First-principles data

When Cd3ZnSe4 (space group P-43m) is calculated with HSEsol, the static dielectric constant is 9.
We ran r2SCAN on A15 W3Si and found that its density is 16.22 g/cm³, its energy above competing phases is 64 meV/atom, its cohesive energy is 7.20 eV/atom and its states at Fermi level is 0.38 per eV per atom. In the lab, it shows a density of 16.2 g/cm³ (X-ray).
When calcium scandium germanate garnet is calculated with r2SCAN, the calculated band gap is 4.3 eV.
We ran r2SCAN on Al2BiP (space group I-42d) (carriers: holes, per-atom: 0.1) and found that its superconducting temperature with 0.1 holes per atom in r2SCAN is 11.0 K, its superconducting temperature by anisotropic theory with 0.1 holes per atom in r2SCAN is 11.4 K, its electron-phonon coupling λ with 0.1 holes per atom in r2SCAN is 1.44 and its logarithmic mean energy of the phonons that couple with 0.1 holes per atom in r2SCAN is 7.6 meV.
When Li2Ba2(SO4)3 (space group P213) is calculated with HSE06, the volume is 13 Å³/atom.
When MgV2O5 (space group Cmcm) (temperature: 300) is calculated with r²SCAN+U, the share of the heat-carrying phonons' scattering that is by four-phonon collisions at 300 K by the Boltzmann equation in r2SCAN+U is 18.6 % and the free path beyond which half of the heat is carried at 300 K by the Boltzmann equation in r2SCAN+U is 36.3 nm.
We ran r²SCAN+U on V2SiO4 (space group Pmma) and found that its density is 4.36 g/cm³ and its energy above competing phases is 80 meV/atom.
We ran HSE06 on AgCuTh2N2S2 (space group P-4m2) and found that its magnetic moment is 0.0 μB/atom.
We ran a learned potential, harmonic, on a structure that the potential relaxed and DFT didn't on KNa11Al4F24 (space group R3) and found that its lowest optical phonon at Γ (negative if imaginary) by a learned potential is 54 cm⁻¹, its highest phonon at Γ without the LO shift by a learned potential is 639 cm⁻¹, its lowest phonon among the waves that double the cell (negative if imaginary) by a learned potential is 47 cm⁻¹, its most imaginary phonon (negative, or 0 if there is none) by a learned potential is 0 cm⁻¹, its top of the phonon spectrum by a learned potential is 684 cm⁻¹ and its mean phonon frequency by a learned potential is 288 cm⁻¹.
When a (20-21) slab of NiPtPb2 (space group P-3m1) (spin-unpolarized) is calculated with r2SCAN, the work function is 4.2 eV.
When InMo3Se6 (space group P-62m) is calculated with r2SCAN, the formation energy is -0.6 eV/atom.
We ran PBEsol on Rb3Cu5Se5 (space group C2221) and found that its magnetic moment is 0.0 μB/atom.
We ran r2SCAN on LuMgAu2Sn2 (space group P-4m2) and found that its magnetic moment is 0.0 μB/atom.
We ran r2SCAN on ScSbSe (space group P4/nmm) and found that its volume is 24 Å³/atom.
When Ti3GeO8 (space group P-4m2) is calculated with G0W0 with spin-orbit coupling, the calculated band gap is 4.1 eV.
We ran PBEsol on Cs2Bi2V2WO12 (space group C2/c) and found that its bulk modulus is 38 GPa.
When Hf4NbTe2 (space group I4/mmm) is calculated with r²SCAN+rVV10, the volume is 24 Å³/atom.
When Lu2Ti2O7 (space group C2/m) is calculated with HSE06, the calculated band gap is 5.6 eV.
When Sb2Te3 (diantimony tritelluride) (space group Pnma) (temperature: 300) is calculated with r²SCAN+rVV10, the lattice thermal conductivity in its best direction at 300 K by the Boltzmann equation in r2SCAN is 1.65 W/(m K), the mean lattice thermal conductivity with one isotope of each element at 300 K by the Boltzmann equation in r2SCAN is 0.90 W/(m K), the share of the heat-carrying phonons' scattering that is by four-phonon collisions at 300 K by the Boltzmann equation in r2SCAN is 7.9 % and the free path beyond which half of the heat is carried at 300 K by the Boltzmann equation in r2SCAN is 16.0 nm.
When CrTiTaO6 (space group P42nm) is calculated with r²SCAN+U, the shear modulus is 114 GPa and the Young's modulus is 295 GPa.
When Ga2S3 (digallium trisulfide) (space group Imm2) is calculated with r2SCAN, the magnetic moment is 0.0 μB/atom.
When VFe6Co (space group I4/mmm) is calculated with r2SCAN, the largest atomic moment is 2.71 μB, the magnetisation is 1.85 T and the size of the spin polarisation at Fermi level is 0.00 %.
We ran r2SCAN on Hf2CN (space group I41/amd) and found that its formation energy is -1.6 eV/atom.
When calciotantite (CaTa4O11) is calculated with r²SCAN+U, the volume is 13 Å³/atom. When it is measured, the volume is 12.84 Å³/atom (diffraction).